Computed values

DFT-LDA predicts that Co₄GeSi₃ [Pm] has an average volume per atom of 11.4 A^3/atom.
DFT (PBE) predicts that Hf₂ZrS₆ [C2/m] (remark: doubtful) has an electron band mass of 0.57 m_0.
RPBE predicts that Si substituting for Sb in In2PSb [P3m1] (under +0.5% of biaxial strain in the (0001) plane, 1 in 9) (remark: doubtful: it includes the strain energy of another functional's geometry) has a substitution energy E_sub of 0.44 eV.
r²SCAN+D3(BJ) predicts that a neutral O vacancy (site 5 of 6) in α-Bi2SeO5 [Aem2] (32-atom cell, from the pure elements) has an E_f of 2.62 eV.
revPBE predicts that an isolated sheet of HfSnSe₄ has a DOS near E_F (about ±0.4 eV) of 0.197 states/eV per atom.
DFT (PBE) predicts that Zr₂CN [P4/mmm] has a total density of states (TDOS) at E_F of 0.244 states/eV per atom and a mean Fermi speed of 8.125 10⁵ m/s.
mBJ predicts that HfSnGeSi3N8 [Pm] (remark: doubtful) has a harmonic average of the effective mass of holes over crystal directions of 1.998 m_0.
DFT (PBEsol) gives the (111) face of Sn [Fm3̄m] (slab thickness = 8.4 Å) a work function Φ of 3.71 eV. Measurements on Sn (I41/amd) find a work function of 4.4 eV (W0 in W = W0 + alpha T, extrapolated to 0 K, thermionic emission).
DFT (r2SCAN) gives the (110) face of fluorite-type PtAl₂ (slab thickness = 12.6 Å) a work function Φ of 4.57 eV.
SevenNet-0 (machine-learned potential) gives Pt3NiS4 [Pmmm] an average volume per atom of 18.4 A^3/atom.
DFT-LDA gives C49-TiSi₂ a DOS near E_F (about ±0.2 eV) of 0.261 states/eV per atom.
DFT (PBEsol) predicts that a neutral missing titanium atom in HfTiO₄ [P2₁] (24-atom cell, chemical potentials of the pure elements) has an E_f of 14.75 eV.
rSCAN gives Ga₅P₂As₃ [Imm2] a harmonic average of the effective mass of holes over crystal directions of 0.191 m_0.
DFT (PBEsol) predicts that a neutral missing arsenic atom in SrPd₂As₂ [I4/mmm] (25 atoms per supercell) has a DOS near E_F (about ±0.4 eV) of 0.457 states/eV per atom.
DFT (PBE) predicts that a zinc dopant on a mercury site in PbHgSTe [R3m] (on 1 of 8 sublattice sites) has a calculated energy of the lowest unoccupied state relative to the highest occupied state of 0.000 eV.
DFT-LDA predicts that a tin dopant on a gallium site (next to 4 P) in Ga₄P₃As [Pmm2] (x_Sn = 12.5%) has a cell parameter a of 3.933 angstrom, a unit cell dimension b of 7.799 angstrom, a lattice parameter c of 5.485 angstrom, a ⟨d_NN⟩ (dopant site, 4-fold coordination) of 2.536 angstrom and a change in average atomic volume of 4.072 %.
DFT (PBEsol) predicts that a (112̄0) slab of AlBN₂ (~8 Å thick ({110} of the parent cubic lattice)) has a cell parameter a of 4.928 angstrom, a unit cell dimension b of 4.951 angstrom, an average nearest-neighbour interatomic distance of 1.594 angstrom and a separation of the outermost nuclei along the surface normal of 7.420 angstrom.
r²SCAN+SOC predicts that the (112̄0) face of Mg₂Zn₂S₃Se [P3m1] (slab thickness = 9.9 Å) (remark: doubtful: it includes the strain energy of another functional's geometry) has a surface energy per unit area of 0.54 J/m2.
DFT-LDA gives a neutral C interstitial in Ti2CS [P63/mmc] (32-atom cell) a DOS near E_F (about ±0.4 eV) of 0.343 states/eV per atom.
DFT (PBEsol) gives a neutral missing germanium atom (site 3 of 5) in Ge₅Si₂C [P3m1] (32 atoms per supercell) a mean radial shift ⟨Δr⟩ of the defect's first neighbours (negative if inward) of 0.250 angstrom and a largest displacement magnitude among host-lattice atoms of 0.478 angstrom.
DFT (PBE) gives Sr₂MoRuO₆ [I4/m] an average volume per atom of 12.5 A^3/atom.
DFT (PBEsol) gives the (100) face of body-centered tetragonal In (slab thickness = 16.8 Å) a work function Φ of 3.91 eV. In the lab, In (tetragonal, In type, I4/mmm) shows a work function of 4.08 eV.
rSCAN predicts that TiCo₆Si₃Ge₃ [P3m1] has a net magnetization of 0.06 μB/atom.
PET-OMAD-S+D3(BJ) (machine-learned potential) predicts that Bi₄SSeTe₄ [C2/m] has an average volume per atom of 29.3 A^3/atom.
DFT (PBE) gives the (101̄0) face of Ti₂CO [R3̄m] (slab thickness = 5.2 Å) a work function Φ of 3.62 eV.
PBE0@PBE predicts that the (112̄0) face of In₂GaAlN₄ [P3m1] (slab thickness = 8.4 Å) has a VBM depth below vacuum of 6.49 eV.
PBE+D3(BJ) predicts that the (110) surface of rock-salt CaO [Fm-3m] (10.2 Å film) has an E_vac − E_CBM of 1.44 eV. Experimentally, CaO (Fm-3m) has an electron affinity of 1 eV.
DFT (PBE) gives the (010) face of orthorhombic InS [Pnnm] (slab thickness = 5.3 Å) (remark: doubtful: it includes the strain energy of another functional's geometry) a surface energy per unit area of 0.44 J/m2.
DFT (PBEsol) gives a zinc dopant on a silver site in Ti₂Ag [I4/mmm] (on 1 of 9 sublattice sites) a DOS near E_F (about ±0.4 eV) of 0.804 states/eV per atom.
DFT-LDA predicts that a cadmium dopant on a gallium site in CuPt-ordered GaAlAs₂ (on 1 of 7 sublattice sites) (remark: doubtful: it includes the strain energy of another functional's geometry) has a substitution energy E_sub of 1.30 eV.
revPBE predicts that the (112̄0) face of WC-type NbN [P6̄m2] (slab thickness = 5.9 Å) has a work function Φ of 3.46 eV. Experimentally, NbN (phase not stated) has a work function of 3.92 eV.
PET-OMat-S (machine-learned potential) gives orthorhombic PtSi [Pnma] an average volume per atom of 15.3 A^3/atom. In experiments on it, the volume is 14.95 Å³/atom (diffraction).